[DFT (PBEsol)] Na2Li2CaBi2 (space group R-3m), (11-20) surface, 9.9 Å film: ionisation energy = 3.64 eV
[DFT (PBEsol)] BaSrCrO4 (space group P21/m), (010) surface, 5.8 Å film: ionisation energy = 2.82 eV
[AM05] In4GaP4As (space group Imm2), (010) surface, 6.2 Å film: ionisation energy = 4.92 eV
[HISS] Ca2BiF (space group P21/c), (001) surface, 3.4 Å film: ionisation energy = 4.00 eV
[N12-SX] Rb2TeSe2 (space group Cmc21), (110) surface, 19.0 Å film: ionisation energy = 4.28 eV
[r2SCAN meta-GGA] Pb4CdS5 (space group I4), (110) surface, 6.5 Å film: ionisation energy = 4.85 eV
[DFT (PBEsol)] calcium nitride fluoride (space group Fd-3m), (001) surface, 7.4 Å film: ionisation energy = 2.94 eV
[DFT (PBEsol)] La2Ti2O7 (space group C2/m), (110) surface, 5.8 Å film: ionisation energy = 6.12 eV
[SCAN] cadmium monosulfide (space group Pmmn), (010) surface, 19.1 Å film: ionisation energy = 6.16 eV; vs experimental value: CdS (P63mc): ionisation energy = 7.26 eV (photoemission)
[HSE06 hybrid DFT] RbCuTe3 (space group C2/c), (001) surface, 11.5 Å film: ionisation energy = 5.21 eV
[DFT-LDA] GeSi5 (space group P21/m), (010) surface, 7.7 Å film, hydrogen-capped: ionisation energy = 4.79 eV
[rVV10] SbAsTe3 (space group C2/m), 2D form, 2 layers: ionisation energy = 4.95 eV
[HISS] W4SnS10 (space group Cm), 2D form, 2 layers (remark: doubtful): ionisation energy = 5.89 eV
[HSE06 hybrid DFT] chalcopyrite CdSnSb2, (110) surface, 4.6 Å film: ionisation energy = 5.30 eV
[MS1] SiSn (space group P4322), (110) surface, 8.5 Å film, hydrogen-capped: ionisation energy = 4.84 eV
[r2SCAN meta-GGA] Cs2PdBi2 (space group Cmcm), (010) surface, 15.1 Å film: ionisation energy = 2.42 eV